Crystal; Symmetry; Case; experiment; Functional; Remark; Result
Fe₂PdAl₂B₂; Cmmm; -; -; HISS; -; "density of states within about 0.2 eV of the Fermi energy 0.137 states/eV per atom; spin polarisation in the vicinity of the Fermi level 2.68 %; maximum site-projected spin moment 2.169 μ_B"
Mo₅Ag₂; I4/mmm; substitutional indium on the silver site, 1 out of 10; -; hybrid DFT (HSE06); doubtful: the cells may differ in a second way, such as a distortion that only some of them made, so their differences needn't come from the stated change; substitution energy E_sub -1.59 eV
K₂NaCoN₆O₁₂; Fm-3; neutral cobalt on the nitrogen site, 44-atom simulation cell; -; hybrid DFT (HSE06); -; "computed max. energy gap near E_F 2.821 eV; computed ε(lowest unoccupied) − ε(highest occupied) 2.821 eV; total magnetic moment per cell 2 μ_B; maximum site-projected spin moment 1.786 μ_B"
Ba₂IrAgN; P4/mmm; substitutional phosphorus on the nitrogen site, 1 out of 6; -; MACE-MPA-0 (machine-learned potential); -; substitution energy E_sub -0.54 eV
Pd₂Cu₇; P-31m; (11-20) surface plane, 6.8 Å thick film; -; DFT (r2SCAN); -; density of states within about 0.2 eV of the Fermi energy 0.385 states/eV per atom
NbMo3S3Se5; Cm; neutral Mo vacancy (next to 2 S and 4 Se), 24-atom cell, from the pure elements; -; rev-vdW-DF2; doubtful: it includes the strain energy of another functional's geometry; formation energy E_f 5.11 eV
Cr2Hf2C3; P-1; Mo substituting for Cr, 1 in 10; -; hybrid DFT (HSE06); -; substitution energy E_sub -0.89 eV
SnPt₂Se₆; P-31m; -; -; rev-vdW-DF2; -; V/N 23.9 Å³ per atom
ZnMnSiO₅; P-1; substitutional iron on the manganese site (site 1 of 2), 1 out of 4; -; PBEsol+DMFT; not the ground state; "long-time d-shell moment in the paramagnet (maximum over sites) 3.802 μ_B; largest instantaneous d-shell moment m_inst 3.915 μ_B"
RbK2SnSb3; Cm; -; -; hybrid DFT (HSE06); -; computed minimum vertical band gap 0.171 eV
InAl₃P₄; Cm; (010) surface plane, 3.9 Å thick film; -; DFT (r2SCAN); -; conduction band minimum below the vacuum level 3.60 eV
orthorhombic BeSiN2; Pna21; Pd substituting for Be, 1 in 8; -; DFT (r2SCAN); -; substitution energy E_sub 6.87 eV
Sr₂ScO₃F; P4/nmm; -; -; hybrid DFT (HSE06); -; ΔE_f -3.40 eV/atom
IrCo₂NiGa₄; R-3m; (11-20) surface plane, 8.2 Å thick film; -; DFT (PBEsol); -; computed VBM–CBM gap 0.00 eV
D03 Fe₃Ga; Fm-3m; -; ordered moment = 1.7 μB (for Fe); BEEF-vdW; -; "density of states within about 0.4 eV of the Fermi energy 0.952 states/eV per atom; spin polarisation in the vicinity of the Fermi level -46.02 %; maximum site-projected spin moment 2.423 μ_B"
Sc₄HfN₄; R-3m; -; -; MACE-MPA-0 (machine-learned potential); -; ΔE_f -1.76 eV/atom
Ta₅V₂C₇; R-3m; -; -; DFT (r2SCAN); -; density of states within about 0.4 eV of the Fermi energy 0.368 states/eV per atom
CaSc4Zn5; P4/mmm; -; -; DFT (PBEsol); -; computed VBM–CBM gap 0.00 eV
Hf₃TiS₈; R-3m; -; -; DFT (r2SCAN); -; "polycrystalline transverse sound velocity 2.550 km/s; Debye characteristic temperature from elastic data 299.1 K"
ScHfIr₂; P4/mmm; -; -; optB88-vdW; -; "density of states within about 0.2 eV of the Fermi energy 0.494 states/eV per atom; mean Fermi speed 4.945 10⁵ m/s"
BaPtTeO6; P312; (11-20) surface, 10.5 Å film; -; DFT (r2SCAN); doubtful: the cells may differ in a second way, such as a distortion that only some of them made, so their differences needn't come from the stated change; conduction band minimum below the vacuum level 4.60 eV
TaNb₂Ru₃GeSi₂; Amm2; -; -; hybrid DFT (HSE06); -; computed VBM–CBM gap 0.00 eV
In₄GaAl₂As₇; R3m; neutral arsenic vacancy (site 2 of 7), 42-atom simulation cell; -; hybrid DFT (HSE06); -; computed ε(lowest unoccupied) − ε(highest occupied) 0.000 eV
UMn₄P₂; P4₂/mnm; (001) surface plane, 7.1 Å thick film; -; MACE-MPA-0 (machine-learned potential); -; E_surf 2.06 J m-2
Hf₃NbCN₂; I4mm; -; -; TM; -; density of states within about 0.4 eV of the Fermi energy 0.417 states/eV per atom
BaRuPtO₆; P312; (11-20) surface plane, 5.3 Å thick film; -; r2SCAN+rVV10; -; ionization energy 6.14 eV
Ru6Pt; C2/m; neutral Pt vacancy, 35-atom cell, Ru-rich; -; DFT (r2SCAN); -; formation energy E_f 3.02 eV
CsYbS₂; P6₃/mmc; substitutional bromine on the sulfur site, 1 out of 16; -; DFT (r2SCAN); doubtful; substitution energy E_sub -1.46 eV
Y₃Fe₄Si₄; I-42m; substitutional titanium on the yttrium site, 1 out of 9; -; hybrid DFT (HSE06); -; density of states within about 0.4 eV of the Fermi energy 0.492 states/eV per atom
Mo₃S₅Se; P3m1; neutral molybdenum on the sulfur site (site 3 of 5), 36-atom supercell, elemental reference states; -; hybrid DFT (HSE06); doubtful: it includes the strain energy of another functional's geometry; formation energy E_f 4.95 eV
ScHfPd4Pt2; P-4m2; -; -; DFT (PBEsol); -; "density of states within about 0.4 eV of the Fermi energy 0.490 states/eV per atom; alloy formation enthalpy from the P4/mmm parent compounds ScHfPt₆ and ScHfPd₆ -5.096 meV/atom"
Hf4TiC5; I4/m; Ta substituting for Ti, 1 in 4; -; DFT (PBEsol); -; substitution energy E_sub -0.22 eV